Formula; Symmetry; Case; Functional; Remark; Result; experimental value
ordered Mg0.25Cd0.5Hg0.25S; Amm2, orthorhombic; -; PET-MAD-S 1.6 (machine-learned potential); -; "GH 15.50 GPa; Young's modulus (Voigt–Reuss–Hill average) 42.71 GPa"; -
Mo6IrAu; Pm-3, cubic; -; PET-OMAD-S (machine-learned potential); -; ΔEf 0.02 eV atom⁻¹; -
TaP; I41md; -1.6% uniaxial strain along [100]; GGA-PBEsol; without LO-TO splitting; highest optical phonon frequency at Γ 411 cm⁻¹; unstrained TaP (non-centrosymmetric body-centred tetragonal (NbAs type), I41md): highest zone-centre phonon 410.9 cm⁻¹ (single crystal, 300 K, polarized micro-Raman)
ordered RbAuI2.5Cl0.5; Cm, monoclinic; (100) in-plane biaxial strain of -3%, no out-of-plane cell relaxation; r²SCAN; doubtful: the result may have an error that comes from the set-up or the analysis; electron band mass 0.16 m_e; -